Calculated properties

| formula | symmetry | case | lab value | theory | remark | calculated bandgap energy [eV] |
|---|---|---|---|---|---|---|
| Os2Mn2YLaP4 | C222, #21 | - | - | rev-vdW-DF2 | - | 0.00 |
| SnSr2 | Fm-3m, #225 | in the unit cell of Sr2Ge | - | DD-RSH-CAM | - | 0.73 |
| Rh2MoMg | P4/mmm, #123 | - | - | HISS | - | 0.00 |
| KBr2 | C2/m, #12 | (100) plane strained biaxially by +4.5% | - | HSE06 | - | 3.36 |
| Rb2CaCl2Br2 | I4/mmm | - | - | DD-RSH-CAM | - | 7.81 |
| hexagonal perovskite Ta4Ba5O15 | - | uniaxial strain ∥ [1-100]: +0.8% | unstrained Ta4Ba5O15 (layered perovskite type, P-3m1): band gap 3.9 eV (powder) | r2SCAN50 | - | 7.91 |
| Hg3STe2 | C2 | - | - | DSH | - | 1.74 |
| ordered AlP0.4As0.6 | R3m, #160 | - | - | HSE06 | - | 2.07 |
| InZnAsSe | R3m, #160 | (0001) plane strained biaxially by -0.5% | - | HSE06 | - | 0.97 |
| HfMg2O4 | Fd-3m, #227 | - | - | DD-PBE0 | - | 7.12 |
| Al2Ge4O11 | P-1, #2 | - | - | rVV10 | - | 1.84 |
| Nb2Ti2C3 | I4/mmm, #139 | - | - | vdW-DF-cx | - | 0.00 |
| Li2CaSiSTe3 | Cm, #8 | - | - | evGW@r2SCAN | - | 2.70 |
| α-zinc pyrovanadate | - | sheared by +0.75% between the [010] and [100] axes | - | HISS | - | 4.68 |
| Zn4Hg3CdS8 | P3m1, #156 | - | - | HSE06 | - | 1.27 |
| silicon carbide (SiC) | C2/m, #12 | uniaxial strain ∥ [100]: -1.2% | unstrained SiC (phase not stated): band gap 3.23 eV (one of several polytypes) | PBEsol | doubtful: the gap is so narrow that the bands may be crossed or inverted | 0.04 |
| lithium phosphate (Li3PO4) | P-43m, #215 | - | Li3PO4 (Pnma): optical gap 8.16 eV (single crystal, 293 K, optical absorption edge at K = 100 cm-1) | HSE06 | - | 6.96 |
| AuMnHf2 | P4/mmm, #123 | in the unit cell of Hf2MoAu | - | HSE12s | - | 0.00 |
| W2VMo3Cr2 | I4mm | - | - | PBEsol | - | 0.00 |
| AlZn2AgS4 | I-42m, #121 | - | - | GW (G0W0@r2SCAN) | - | 3.27 |
| strontium dialuminate (SrAl4O7) | C2/c, #15 | - | SrAl4O7 (C2/c): optical gap 5.11 eV (powder, doped with 15% Dy3+, combustion synthesis, UV absorption) | HSE06 | - | 5.55 |
| Mn3HfP2 | I4mm, #107 | - | - | AM05 | - | 0.00 |
| Cu2Lu2Sr2SeS5 | Cm, #8 | - | - | HSE06 | - | 2.20 |
| sodium hexafluorotantalate (NaTaF6) | Fm-3m, #225 | - | - | N12-SX | - | 8.82 |
| Ru3YLa2Si6 | C2/m, #12 | - | - | SG4 | - | 0.00 |
| Pb3Mg2S5 | R-3m, #166 | uniaxial strain ∥ [1-100]: -1% | - | PBEsol0 | - | 1.04 |
| AlNi2Y2 | Immm, #71 | in the unit cell of Er2Ni2Al | - | PBEsol | - | 0.00 |
| Zn2TiSi | P4/mmm, #123 | (001) plane strained biaxially by -2% | - | rSCAN | - | 0.00 |
| MgV4GaC2 | P-6m2 | - | - | HSE06 | - | 0.00 |
| LaNa2O6I | R-3, #148 | (11-20) plane strained biaxially by +1% | - | PBEsol | - | 2.53 |
| VMnGa | I4mm | +1.5% uniaxial strain along [001] | - | HSE06 | - | 0.00 |
| IrAsTe | Pmn21, #31 | (100) plane strained biaxially by -1% | - | HSE06 | - | 0.83 |